Computed values

formula, space group, case, experiment, method, remark, result
LaFeO3, "R-3c, #167", no spin, -, DFT (PBEsol), -, density of states N(E) averaged over approximately E_F ± 0.2 eV 1.176 states/eV per atom
L12 Fe3Pt, -, -, ordered moment = 2.7 μB (for Fe), rSCAN, -, density of states N(E) averaged over approximately E_F ± 0.2 eV 0.978 states/eV per atom; average band velocity magnitude at E_F 3.056 10⁵ m/s; spin polarization around the Fermi energy -78.46 %; largest single-site spin moment (m_max) 3.035 Bohr magnetons
tetragonal FeTe, "P4/nmm, #129", -, ordered moment = 2 μB (for Fe), WC, -, density of states N(E) averaged over approximately E_F ± 0.2 eV 0.719 states/eV per atom; average band velocity magnitude at E_F 2.827 10⁵ m/s; spin polarization around the Fermi energy 9.71 %; largest single-site spin moment (m_max) 1.911 Bohr magnetons
TiN, P63/mmc, -, "TiN (Fm-3m): shear modulus = 210 GPa (polycrystal, 298 K), Young's modulus = 340 GPa", DFT (PBEsol), -, density of states N(E) averaged over approximately E_F ± 0.2 eV 0.353 states/eV per atom; arithmetic mean of the Voigt and Reuss shear moduli 156.0 GPa; Young's modulus E in the Hill approximation 397.8 GPa; second-order elastic constant C11 571.7 GPa; second-order elastic constant C12 164.6 GPa; second-order elastic constant C13 131.4 GPa
TaMo3, "P4/mmm, #123", -, -, r2SCAN meta-GGA, -, density of states N(E) averaged over approximately E_F ± 0.2 eV 0.445 states/eV per atom
Co, Im-3m, -, "Co (Im-3m): ordered moment = 1.7 μB (film, for Co)", AM05, -, density of states N(E) averaged over approximately E_F ± 0.2 eV 1.565 states/eV per atom; average band velocity magnitude at E_F 2.996 10⁵ m/s; spin polarization around the Fermi energy -81.51 %; largest single-site spin moment (m_max) 1.720 Bohr magnetons; E − E_hcp 123.6 meV/atom
NbS2, "P6_3/mmc, #194", on the lattice of NbSe2, -, r2SCAN+D3(BJ), -, density of states N(E) averaged over approximately E_F ± 0.2 eV 1.033 states/eV per atom; arithmetic mean of the Voigt and Reuss shear moduli 18.29 GPa; Young's modulus E in the Hill approximation 43.65 GPa; second-order elastic constant C11 136.3 GPa; second-order elastic constant C12 47.61 GPa; second-order elastic constant C13 -3.83 GPa
Ru5Ni2Pt, "Pm, #6", at 6 GPa, -, r2SCAN meta-GGA, -, density of states N(E) averaged over approximately E_F ± 0.2 eV 1.231 states/eV per atom
Cu4In3Sn, "Pmm2, #25", +1% uniaxial strain along [100], -, DFT (PBE), -, density of states N(E) averaged over approximately E_F ± 0.2 eV 0.339 states/eV per atom; energy relative to the unstrained structure 0.290 meV/atom; uniaxial stress (tension positive) 0.546 GPa
purple plague (Al2Au), -, -, -, r2SCAN meta-GGA, -, density of states N(E) averaged over approximately E_F ± 0.2 eV 0.290 states/eV per atom; average band velocity magnitude at E_F 11.35 10⁵ m/s
ordered Zr0.5Ti0.5Ge, "Amm2, #38", +2% biaxial strain in the (001) plane, -, RPBE, -, density of states N(E) averaged over approximately E_F ± 0.2 eV 0.464 states/eV per atom
PbSiGe2, "P2, #3", -, -, DFT (PBE), -, density of states N(E) averaged over approximately E_F ± 0.2 eV 0.489 states/eV per atom; average band velocity magnitude at E_F 8.717 10⁵ m/s
PdAu, "R-3m, #166", -, -, rev-vdW-DF2, "doubtful: the average over energy may be far from the value at the Fermi level itself, and can even change the other way", density of states N(E) averaged over approximately E_F ± 0.2 eV 0.671 states/eV per atom
ZrTi2N3, "P-3m1, #164", at 7.5 GPa, -, r2SCAN meta-GGA, -, density of states N(E) averaged over approximately E_F ± 0.2 eV 0.346 states/eV per atom
Au4NiIn2Sn, "Pmm2, #25", -, -, DFT (PBEsol), doubtful, density of states N(E) averaged over approximately E_F ± 0.2 eV 0.444 states/eV per atom
TiMoGe2Si2, "C2, #5", -1.2% biaxial strain in the (100) plane, -, DFT (PBEsol), -, density of states N(E) averaged over approximately E_F ± 0.2 eV 0.462 states/eV per atom; energy relative to the unstrained structure 4.944 meV/atom; average in-plane stress (σ_xx + σ_yy)/2 (tensile > 0) -4.394 GPa
Fe3Co2, "I4/mmm, #139", +2.25% biaxial strain in the (001) plane, -, DFT (PBE), doubtful, density of states N(E) averaged over approximately E_F ± 0.2 eV 1.504 states/eV per atom; spin polarization around the Fermi energy -33.67 %; largest single-site spin moment (m_max) 2.576 Bohr magnetons
GeSiCSn, Pmm2, at 4 GPa, -, DFT (PBEsol), -, density of states N(E) averaged over approximately E_F ± 0.2 eV 0.250 states/eV per atom; average band velocity magnitude at E_F 8.670 10⁵ m/s
D03 Fe3Ni, -, -, -, DFT-LDA, -, density of states N(E) averaged over approximately E_F ± 0.2 eV 1.234 states/eV per atom; average band velocity magnitude at E_F 1.983 10⁵ m/s; spin polarization around the Fermi energy -61.91 %; largest single-site spin moment (m_max) 2.608 Bohr magnetons
Ag4InBi, "P-6m2, #187", at 8 GPa, -, DFT (PBE), -, density of states N(E) averaged over approximately E_F ± 0.2 eV 0.296 states/eV per atom
CuAlO2, "P3m1, #156", -, -, revTPSS, doubtful, density of states N(E) averaged over approximately E_F ± 0.2 eV 0.245 states/eV per atom
ordered NiGe0.25Si0.75, "R3, #146", -2.4% biaxial strain in the (0001) plane, -, DFT (PBE), -, density of states N(E) averaged over approximately E_F ± 0.2 eV 0.409 states/eV per atom; energy relative to the unstrained structure 10.81 meV/atom; average in-plane stress (σ_xx + σ_yy)/2 (tensile > 0) -6.036 GPa
Ge2BiGaTe5, "P3m1, #156", +3% uniaxial strain along [1-100], -, rev-vdW-DF2, "doubtful: the cells may differ in a second way, such as a distortion that only some of them made, so their differences needn't come from the stated change", density of states N(E) averaged over approximately E_F ± 0.2 eV 0.361 states/eV per atom; energy relative to the unstrained structure 1.117 meV/atom
CaZn2Sb2, "P-3m1, #164", +3% biaxial strain in the (0001) plane, -, DFT (PBE), -, density of states N(E) averaged over approximately E_F ± 0.2 eV 0.065 states/eV per atom; energy relative to the unstrained structure 14.00 meV/atom; average in-plane stress (σ_xx + σ_yy)/2 (tensile > 0) 2.467 GPa
Ge2TaSbTe5, "P3m1, #156", -, -, DFT-LDA, -, density of states N(E) averaged over approximately E_F ± 0.2 eV 0.603 states/eV per atom
Gd2SeP, "R-3m, #166", +0.5% biaxial strain in the (0001) plane, -, DFT (PBEsol), doubtful, density of states N(E) averaged over approximately E_F ± 0.2 eV 0.532 states/eV per atom
Hf2ZrSe4Te2, C2/m, -, -, rVV10, -, density of states N(E) averaged over approximately E_F ± 0.2 eV 0.110 states/eV per atom
GaSb, -, nanosheet, -, DFT (PBE), doubtful, density of states N(E) averaged over approximately E_F ± 0.2 eV 0.210 states/eV per atom
L12 ScIn3, -, +2% biaxial strain in the (001) plane, -, SCAN, -, density of states N(E) averaged over approximately E_F ± 0.2 eV 0.445 states/eV per atom; average band velocity magnitude at E_F 6.350 10⁵ m/s
SbBN2, "P-6m2, #187", -, -, r2SCAN+rVV10, -, density of states N(E) averaged over approximately E_F ± 0.2 eV 0.510 states/eV per atom; average band velocity magnitude at E_F 5.469 10⁵ m/s
AgCuO2, "C2/m, #12", -, -, r2SCAN meta-GGA, -, density of states N(E) averaged over approximately E_F ± 0.2 eV 0.251 states/eV per atom; average band velocity magnitude at E_F 1.840 10⁵ m/s
Cu4As2S, "P4/mmm, #123", -, -, optB88-vdW, -, density of states N(E) averaged over approximately E_F ± 0.2 eV 0.538 states/eV per atom